CCr (Fm-3m), (001) in-plane biaxial strain of -2% / WC (remark: doubtful) / largest spin moment on one atom 0.000 μB
CrNaTe<sub>2</sub> (P-3m1) / HISS / largest spin moment on one atom 3.432 μB
MgV2P2O10 (C2/m) / PBEsol / largest spin moment on one atom 0.673 μB
Ca3MgFe2O9 (P-3m1) / PBEsol / largest spin moment on one atom 2.212 μB
CrCuS<sub>2</sub> (P6<sub>3</sub>/mmc) / TASK / largest spin moment on one atom 3.268 μB; vs measured: CrCuS2 (R3m): ordered moment 2.37 μB (for Cr, by neutron diffraction)
Br<sub>3</sub>CsMn (P6<sub>3</sub>/mmc), (0001) in-plane biaxial strain of +1% / PBEsol+U (remark: not the ground state) / largest spin moment on one atom 4.641 μB / energy relative to the unstrained cell 0.653 meV/atom / mean in-plane stress, positive in tension 0.314 GPa; vs measured: unstrained Br3CsMn (P63/mmc): ordered moment 3.3 μB (for Mn, extrapolated to 0 K, by neutron scattering)
tetragonal GdNbO<sub>4</sub>, (001) in-plane biaxial strain of -1.2% / PBEsol+SOC / largest spin moment on one atom 6.741 μB / largest orbital moment on one atom, in size 0.014 μB
monoclinic Co<sub>2</sub>Na<sub>2</sub>O<sub>6</sub>Te / PBEsol / largest spin moment on one atom 2.542 μB; vs measured: ordered moment 1.83 μB (for Co, 1.6 K, neutron powder diffraction)